We ran HSE on IrPt (#221) (remark: doubtful: it includes the strain energy of another functional's geometry) and found that its E_form is 0.39 eV per atom.

When PbH4 (#15) (under 2 GPa pressure) is calculated with WC (remark: doubtful), the hole conductivity effective mass (directional harmonic mean) is 0.880 m₀.

When Mn6C2O (P42/mnm) is calculated with r²SCAN, the density is 6.184 g cm⁻³, the average distance from each atom to its closest neighbor is 1.972 Å, the unit-cell edge length a is 4.756 Å, the c-axis length is 8.777 Å and the average distance from the Mn site to its 3 nearest neighbors is 2.001 Å.

We ran PET-OMat-S+D3(BJ) (machine-learned potential) on Al3Se2S (#156) (remark: without LO-TO splitting) and found that its maximum zone-center phonon frequency (no LO-TO splitting) is 466 cm⁻¹.

We ran GGA-PBEsol on BiTe (#225) and found that its mean atomic volume is 32.6 Å³/atom. Experimentally, it has a volume of 33.85 Å³/atom (diffraction).

We ran r²SCAN on YSc2In2N5 (#160) ([0001] axis strained uniaxially by +1%) and found that its average transverse strain is -0.190 %.

When Sc4Sb3Se (#65) ((001) plane strained biaxially by +0.5%) is calculated with r²SCAN, the mean atomic volume is 24.5 Å³/atom.

When MnAu6Li (#12) (using the MnAu6Zn cell parameters) is calculated with WC, the net spin moment is 0.55 μB/atom.

We ran PET-OMat-S (machine-learned potential) on Cs3Cl2Br (#187) (+1.6% strain along [0001], no Poisson relaxation) and found that its E_strained − E_unstrained is 0.834 meV atom⁻¹ and its σ (uniaxial, tension positive) is 0.365 GPa.

We ran r²SCAN on FePS (#14) and found that its unit-cell edge length a is 5.499 Å, its unit cell dimension b is 5.489 Å, its c-axis length is 5.543 Å, its density is 5.058 g cm⁻³, its average distance from each atom to its closest neighbor is 2.192 Å and its lattice angle β of the conventional cell is 111.1 °. Measurements on it find a density of 4.84 g/cm³ (arsenopyrite type, 298 K, X-ray density).

When Mn4FeIr3 (#139) is calculated with rMS-RPBEl, the net spin moment is 1.88 μB/atom.

We ran GGA-PBEsol on SrCuTeO6 (#163) and found that its density of states N(E) averaged over approximately EF ± 0.4 eV is 0.506 states/eV per atom.

We ran MS1 on W (#223) (-1.5% strain along [110], no Poisson relaxation) (remark: doubtful) and found that its density of states N(E) averaged over approximately EF ± 0.2 eV is 0.348 states/eV per atom.

When RhCo7 (#225) is calculated with r²SCAN, the density of states N(E) averaged over approximately EF ± 0.2 eV is 0.763 states/eV per atom, the spin polarisation of the electronic states near the Fermi level is -65.02 % and the maximum local spin moment is 2.037 μB.

We ran MACE-MPA-0 (machine-learned potential) on WPt7 (#139) (remark: without LO-TO splitting) and found that its maximum zone-center phonon frequency (no LO-TO splitting) is 171 cm⁻¹.

When CsCaBiBr6 (#163) is calculated with r²SCAN, the me* is 2.50 m₀.

We ran GGA-PBEsol on Nb3PdO8 (#8) (remark: without LO-TO splitting) and found that its maximum zone-center phonon frequency (no LO-TO splitting) is 924 cm⁻¹.

When Pd5Cu (#65) ((001) plane strained biaxially by -0.75%) is calculated with PET-OMAD-S (machine-learned potential), the E_strained − E_unstrained is 0.609 meV atom⁻¹ and the average in-plane stress (σxx + σyy)/2 (tensile > 0) is -0.939 GPa.

We ran optPBE-vdW on Ta2MnAu9 (P4/mmm) and found that its net spin moment is 0.42 μB/atom.

When NbPt3S3Se5 (#156) ([0001] axis strained uniaxially by +0.75%) is calculated with GFN1-xTB (tight binding) (remark: doubtful: this method may have relaxed the cell to another structure than the given one), the density of states N(E) averaged over approximately EF ± 0.4 eV is 0.814 states/eV per atom, the E_strained − E_unstrained is 0.089 meV atom⁻¹ and the σ (uniaxial, tension positive) is 0.106 GPa.

When TaSb (#198) is calculated with GGA-PBEsol, the mean atomic volume is 19.5 Å³/atom.

When Ca2Co3Cd (#166) is calculated with r2SCAN+rVV10, the mean atomic volume is 17.7 Å³/atom.

When Cs3PoF (#221) is calculated with PET-MAD-S 1.6 (machine-learned potential), the incompressibility is 16 GPa.

We ran r²SCAN on Rh2Ni3 (#71) and found that its calculated band gap is 0.00 eV.